{"compound": "H8NC3Cl", "space_group": "P21/c", "system": "+2.4% uniaxial strain along [010]", "method": "DFT (PBEsol)", "lowest optical phonon frequency at Γ (imaginary shown as negative) [1/cm]": 32.32, "average ε_∞": 2.556, "long-wavelength refractive index n_∞ averaged over polarisation directions": 1.599}
{"compound": "CaAl2S4", "space_group": "I422", "system": "+1.6% axial strain in the [100] direction", "method": "DFT (PBEsol)", "E(ε) − E(0) [meV/atom]": 0.643, "uniaxial stress (tension positive) [GPa]": 0.634}
{"compound": "stannite Cu2ZnGeSe4", "space_group": "I-42m", "system": "(100)-plane biaxial strain: +2%", "method": "hybrid DFT (HSE06)", "mean atomic volume [A^3/atom]": 22.5, "observed": "unstrained Cu2ZnGeSe4 (I-42m): volume 21.73 Å³/atom (diffraction)"}
{"compound": "SrSnS3", "space_group": "Pm-3m", "method": "PET-MAD-S 1.6 (machine-learned potential)", "mean atomic volume [A^3/atom]": 24.8}
{"compound": "Hf2FeIn", "space_group": "P4/mmm", "method": "DFT (LDA)", "remark": "doubtful: it relaxed to a cell whose proportions differ from the given one's by over 8%", "mean atomic volume [A^3/atom]": 17.5}
{"compound": "CrGa3", "space_group": "I4/mmm", "system": "lattice parameters set to CrAl3 values", "method": "r2SCAN+rVV10", "electronic density of states near the Fermi level (within about 0.2 eV) [states/eV per atom]": 0.310, "spin polarization ratio near the Fermi energy [%]": -7.95, "max. atomic spin moment m_s [μ_B]": 2.942}
{"compound": "BaSr3O3", "space_group": "Imm2", "method": "hybrid DFT (HSE06)", "E − E(R3m ordering) [meV/atom]": -0.894}
{"compound": "α-CF4", "space_group": "C2/c", "system": "at 2 GPa", "method": "HSE06+D3", "calculated band-gap energy [eV]": 12.30}
{"compound": "Pb5GeSn4", "space_group": "R3m", "method": "DFT (PBEsol)", "ΔH_f [eV atom⁻¹]": 0.21}
{"compound": "Fe6AlGe2", "space_group": "P-62m", "method": "MACE-MPA-0 (machine-learned potential)", "mean atomic volume [A^3/atom]": 12.5}
{"compound": "HfSn3S7Se", "space_group": "R3m", "method": "DFT (r2SCAN)", "m_e* [m_e]": 0.42}
{"compound": "Ba4Ge3O10", "space_group": "I4/mmm", "method": "SOGGA11", "m_e* [m_e]": 0.35}
{"compound": "RbCsO6", "space_group": "Cmmm", "method": "MACE-MPA-0 (machine-learned potential)", "remark": "doubtful: it relaxed to a cell whose proportions differ from the given one's by over 8%", "mean atomic volume [A^3/atom]": 21.2}
{"compound": "GeO2", "space_group": "C2/m", "system": "+0.5% axial strain in the [001] direction", "method": "DFT (r2SCAN)", "m_e* [m_e]": 0.53}
{"compound": "CdZn5Se2Te4", "space_group": "P3m1", "method": "DFT (PBEsol)", "mean atomic volume [A^3/atom]": 26.9}
{"compound": "U2RhIn8", "space_group": "P4/mmm", "method": "hybrid DFT (HSE06)", "remark": "not the ground state", "calculated band-gap energy [eV]": 0.00, "observed": "band gap 0 eV (a metal, no gap)"}
{"compound": "C4H6N2Te2Ge", "space_group": "Pmmn", "method": "DFT (r2SCAN)", "average ε_∞": 3.083, "long-wavelength refractive index n_∞ averaged over polarisation directions": 1.756}
{"compound": "SnSe", "space_group": "I4/m", "system": "at a pressure of 3 GPa", "method": "MS2", "calculated band-gap energy [eV]": 0.29, "observed": "SnSe (orthorhombic distorted rocksalt) at ambient pressure: band gap 0.9 eV"}
{"compound": "NaCrSe2", "space_group": "R-3m", "method": "PBEsol+SOC", "max. atomic spin moment m_s [μ_B]": 2.967, "maximum absolute local orbital moment [μ_B]": 0.005, "observed": "ordered moment 2.3 μB (for Cr, neutron diffraction)"}
{"compound": "FeCo4Pt", "space_group": "P6/mmm", "method": "HISS", "electronic density of states near the Fermi level (within about 0.2 eV) [states/eV per atom]": 0.310, "spin polarization ratio near the Fermi energy [%]": -38.02, "max. atomic spin moment m_s [μ_B]": 3.338}
{"compound": "Cu2TlAlSe4", "space_group": "Aem2", "method": "DFT (LDA)", "remark": "doubtful: it includes the strain energy of another functional's geometry", "ΔH_f [eV atom⁻¹]": -0.33}
{"compound": "BaCaAsBr", "space_group": "R-3m", "method": "LAK", "ΔH_f [eV atom⁻¹]": -1.81}
{"compound": "Ni2AgCu5", "space_group": "Pmm2", "method": "r2SCAN+rVV10", "calculated band-gap energy [eV]": 0.00}
{"compound": "In3GaAsSb3", "space_group": "R3m", "system": "(10-10)-plane biaxial strain: -1.6%", "method": "BEEF-vdW", "E(ε) − E(0) [meV/atom]": 4.108, "average in-plane normal stress (+ tensile, − compressive) [GPa]": -1.224}